Crystal	Space group	Case	Method	Mean atomic volume [A^3/atom]	experiment
GePdTi	F$\bar{4}$3m, cubic	+0.75% biaxial strain in the (110) plane	r2SCAN meta-GGA	17.4	unstrained GePdTi (P-62m): volume = 15.52 Å³/atom (293 K, diffraction)
BRu$_6$Ti$_2$	Fm$\bar{3}$m, cubic	-	SevenNet-0 (machine-learned potential)	13.8	-
KMgSb	P6$_3$/mmc, hexagonal	-	HSE06 hybrid DFT	34.9	KMgSb (P4/nmm): volume = 31.65 Å³/atom (diffraction)
Zr6Ti4CuAg	I4/mmm	-	MACE-MPA-0 (machine-learned potential)	19.8	-